Calculated properties

crystal & space group & case & functional & remark & theoretical Eg [eV] & lab value \\
\hline
W2S3Se & P-3m1, trigonal & - & GFN1-xTB (tight binding) & doubtful: it relaxed to a cell whose proportions differ from the given one's by over 8% & 0.92 & - \\
Ga2Al2SbAs3 & Fmm2 & - & HSE06@PBE & - & 1.24 & - \\
rock-salt GeSe & Fm-3m & at 6 GPa & PBEsol & - & 0.00 & GeSe (Pnma) at ambient pressure: band gap 1.2 eV (optical) \\
Zn6SSe3Te2 & P3m1, trigonal & under an applied pressure of 1.5 GPa & HSE06@PBE & - & 1.19 & - \\
NiCoSi4 & P4/mmm, tetragonal & uniaxial [100] strain of -0.75% & PBE & - & 0.00 & - \\
LaOBiTe2 & P4/nmm & - & HSE03 & - & 0.83 & - \\
TiO2 & P6222, hexagonal & - & HSEsol & - & 4.93 & TiO2 (phase not stated): band gap 3.2 eV (pure) \\
GeSi5N8 & I-4, tetragonal & +0.75% biaxial strain parallel to (100) & r2SCAN & - & 4.02 & - \\
HfSe3 & - & ultrathin sheet & HSE06 & - & 1.04 & - \\
Na3Ba3BiP2 & P-6 & +1.8% shear strain between [0001] and [11-20] & PBE+D3(BJ) & - & 0.50 & - \\
maricite NaMnPO4 & Pnma & -1% biaxial strain in the (100) plane & r2SCAN & not the ground state & 2.98 & unstrained NaMnPO4 (Pnma): band gap 5.18 eV (powder, UV-vis absorption) \\
MgGeN2 & P3m1 & at 6 GPa & HSE06@PBE & - & 1.71 & MgGeN2 (Pna21): band gap 4.28 eV (film, optical transmittance) \\
In3GaN4 & Pm & - & HSE03 & - & 0.87 & - \\
Bi2NiCoIn2 & R3m, rhombohedral & uniaxial [0001] strain of +0.75% & PBEsol & - & 0.00 & - \\
TaZr2ScO8 & I-4, tetragonal & - & HSE06 & - & 5.17 & - \\
LuY2LaO6 & P3m1, trigonal & uniaxial [0001] strain of +4.5% & HSE06@PBE & - & 5.89 & - \\